With PBEsol, we obtain for VSi2C2Sn (P3m1) a density of states within about 0.4 eV of the Fermi level of 0.476 states/eV per atom, a spin polarisation near the Fermi level of 6.28 % and a largest spin moment on one atom of 1.834 μB.
Calculations on MgO (Fm3̄m) (at 5 GPa) with r²SCAN yield a calculated band gap of 5.98 eV. When MgO (Fm-3m) at ambient pressure is measured, the band gap is 7.8 eV (direct).
Calculations on AlN (P6₃/mmc) with GW (G0W0 from PBE) yield a calculated smallest direct gap of 3.936 eV. In the lab, AlN (F-43m) shows a smallest direct gap of 5.93 eV (film, spectroscopic ellipsometry).
Calculations on Sr₂PtPd₃As₄ (Cm) ((001) biaxial strain, ε = -1.2%) with PET-MAD-S 1.6 (machine-learned potential) yield an energy relative to the unstrained cell of 2.700 meV/atom and a mean in-plane stress, positive in tension of -1.732 GPa.
Calculations on Mn3NiSi2O8 (Imma) with PBE+U yield a largest spin moment on one atom of 4.630 μB.
With rev-vdW-DF2, we obtain for MoSn₂S₆ (C2/m) ((001) biaxial strain, ε = -3.6%) a magnetic moment of 0.08 μB/atom.
With PBE, we obtain for Pb₂ZnS₃ (I4/mmm) an electron effective mass of 0.22 m_e.
With PBEsol, we obtain for Li₂TaSbO₆ (R3) a lowest optical phonon at the zone centre (negative if imaginary) of 178.1 cm⁻¹.